B1 AgCl; DFT (PBE); Hill shear modulus: 7.24 GPa; E<sub>VRH</sub>: 20.61 GPa; C11: 57.64 GPa; C12: 37.99 GPa; C44: 5.89 GPa; Poisson's ratio (Voigt–Reuss–Hill average): 0.423 [experimental value: shear modulus = 8.03 GPa (isotropic average of measured elastic constants), Young's modulus = 20 GPa, C11 = 60.1 GPa (single crystal, 293 K, ultrasonic), C12 = 36.11 GPa (NaCl type, single crystal, 300 K, adiabatic), C44 = 6.25 GPa (NaCl structure, single crystal, 298 K), Poisson's ratio = 0.41 (cerargyrite)]
ordered CdS<sub>0.5</sub>Te<sub>0.5</sub> in #156; PET-OMAD-S (machine-learned potential); Hill shear modulus: 11.93 GPa; E<sub>VRH</sub>: 33.01 GPa; C11: 65.27 GPa; C12: 39.39 GPa; C13: 34.66 GPa; C33: 80.07 GPa
rock-salt LiCl in #225, at 5 gigapascals; DFT (PBEsol); Hill shear modulus: 34.29 GPa; E<sub>VRH</sub>: 85.45 GPa; C11: 108.9 GPa; C12: 29.73 GPa; C44: 31.16 GPa [experimental value: LiCl (Fm-3m) at ambient pressure: C11 = 49.27 GPa (single crystal, 295 K), C12 = 23.1 GPa (single crystal, 300 K); LiCl (NaCl structure, Fm-3m) at ambient pressure: Young's modulus = 47.97 GPa (polycrystal, 298 K, Voigt-Reuss-Hill average of single-crystal constants, from single-crystal elastic constants); LiCl (NaCl type, Fm-3m) at ambient pressure: C44 = 24.89 GPa (single crystal, 299 K, adiabatic); LiCl (rock salt, Fm-3m) at ambient pressure: shear modulus = 20.04 GPa (300 K, Hill average of single-crystal constants, ultrasonic pulse)]
diamond cubic Si, at 6 gigapascals; PET-OMAD-S (machine-learned potential); Hill shear modulus: 51.15 GPa; E<sub>VRH</sub>: 133.3 GPa; C11: 161.2 GPa; C12: 88.35 GPa; C44: 64.20 GPa; Poisson's ratio (Voigt–Reuss–Hill average): 0.303 [experimental value: Si (Fd-3m) at ambient pressure: shear modulus = 66.5 GPa, Young's modulus = 165 GPa (single crystal, whisker), C11 = 165.6 GPa (298 K), C44 = 80.36 GPa, Poisson's ratio = 0.23 (substrate, approximate); Si (diamond cubic, Fd-3m) at ambient pressure: C12 = 65.23 GPa (single crystal)]
ZrNi2Sn in Fm-3m; PET-OMAD-S (machine-learned potential); Hill shear modulus: 47.57 GPa; E<sub>VRH</sub>: 128.9 GPa; C11: 186.1 GPa; C12: 129.2 GPa; C44: 67.21 GPa; Poisson's ratio (Voigt–Reuss–Hill average): 0.355
GeSSe in #156; DFT-LDA; Hill shear modulus: 22.38 GPa; E<sub>VRH</sub>: 57.22 GPa; C11: 137.0 GPa; C12: 49.07 GPa; C13: 22.81 GPa; C33: 32.18 GPa
Ru2RhPt in P4mm; PET-MAD-S 1.6 (machine-learned potential); Hill shear modulus: 140.1 GPa; E<sub>VRH</sub>: 355.9 GPa; C11: 492.6 GPa; C12: 107.8 GPa; C13: 181.7 GPa; C33: 396.2 GPa
AlBNAs in #160; PET-OMAD-S+D3(BJ) (machine-learned potential); Hill shear modulus: 89.83 GPa; E<sub>VRH</sub>: 225.8 GPa; C11: 305.5 GPa; C12: 86.73 GPa; C13: 69.01 GPa; C33: 334.1 GPa